Simulation summary

PbCaNa2Cl6 (R3, #146) by r2SCAN => static permittivity 8.2
Na2GeCl4 (Cmmm) by PET-OMat-S (machine-learned potential) => shear modulus (Hill average) 9.95 GPa, Young's modulus (Hill average) 24.82 GPa, highest zone-centre vibration of the computed cell 213.8 cm⁻¹, Poisson's ratio (Hill average) 0.247, longitudinal speed of sound in a polycrystal 3.565 km/s, transverse speed of sound in a polycrystal 2.066 km/s
VTi2Si2Ge (Cmmm, #65) by SG4 => density of states within about 0.2 eV of the Fermi level 0.601 states/eV per atom
Cu2AuBa2 (R-3m, #166) by SOGGA => theoretical band gap 0.00 eV
Pd2Fe2Cr (I4/mmm, #139), at 1.5 GPa by r2SCAN (remark: doubtful) => change in volume -1.036 %
Mn7Co (Fm-3m, #225) by PBEsol+SOC (remark: doubtful) => density of states within about 0.2 eV of the Fermi level 1.435 states/eV per atom, largest spin moment on one atom 0.002 μB
GeF2 (P2_12_12_1, #19) by rVV10 (remark: doubtful) => volume 15.7 Å³ per atom [experiment: volume 16.73 Å³/atom (diffraction)]
ScKTe2 (P-3m1) by LDA => volume 30.1 Å³ per atom
Sn2Pr2O5S2 (I4/mmm, #139) by PBEsol+SOC => density of states within about 0.4 eV of the Fermi level 1.072 states/eV per atom, largest spin moment on one atom 1.803 μB, largest orbital moment on one atom, in size 1.619 μB
Pb7S5SeTe (R3m) by PBEsol => volume 27.1 Å³ per atom
Be3ZnSeTe3 (R3m) by DD-RSH-CAM => theoretical smallest direct gap 2.872 eV
CuZn2Au3Ni6 (C2/m, #12) by LDA => density of states within about 0.4 eV of the Fermi level 1.237 states/eV per atom, largest spin moment on one atom 0.000 μB
Ni3W (Pm-3n, #223) by r2SCAN => energy of formation -0.02 eV per atom
HfMoS4 (R3m) by r²SCAN+D3(BJ) => density 5.640 g/cm³, mean distance to the nearest neighbour 2.477 Å, lattice constant a 3.347 Å, lattice constant c 36.66 Å, mean distance from the Hf site to its 6 nearest neighbours 2.508 Å
ZrSi2C3 (Imm2, #44), -1.5% uniaxial strain along [010] by HSE06 => lattice constant a 3.206 Å, lattice constant b 9.763 Å, lattice constant c 4.607 Å, density 4.224 g/cm³, mean distance to the nearest neighbour 1.924 Å, shortest distance from C to its first shell of neighbours 1.878 Å
Al3GaN3As (P3m1, #156), -1.6% biaxial strain in the (0001) plane by LAK => density of states within about 0.2 eV of the Fermi level 0.129 states/eV per atom
Pt2Ru (Immm, #71) by r2SCAN => density 18.55 g/cm³, mean distance to the nearest neighbour 2.709 Å, lattice constant a 2.753 Å, lattice constant b 3.881 Å, lattice constant c 8.231 Å, mean distance from the Ru site to its 12 nearest neighbours 2.743 Å
TaZrAs2 (P-6m2, #187) by HSE06 => density of states within about 0.2 eV of the Fermi level 0.396 states/eV per atom
PtPdSc2Ca (Cmcm, #63) by HSE06 => energy of formation -0.93 eV per atom
AlIn5N6 (Cmmm, #65) by HSE06 => theoretical band gap 1.39 eV
stannite Cu2ZnGeS4 (I-42m) by MS-B86bl => volume 18.8 Å³ per atom
tI16-B2CO, at 2.5 GPa by LDA => theoretical band gap 2.93 eV
Pd3Ti5 (P4/mmm, #123) by PBEsol => density of states within about 0.2 eV of the Fermi level 0.793 states/eV per atom, shear modulus (Hill average) 60.46 GPa, Young's modulus (Hill average) 160.9 GPa, elastic constant C11 239.6 GPa, elastic constant C12 87.35 GPa, elastic constant C13 141.8 GPa
WCaBa2O6 (C2/m, #12), +2% uniaxial strain along [001] by DD-r²SCANH => theoretical smallest direct gap 5.285 eV [experiment: unstrained WCaBa2O6 (I4/m): band gap 3.6 eV (powder, diffuse reflectance)]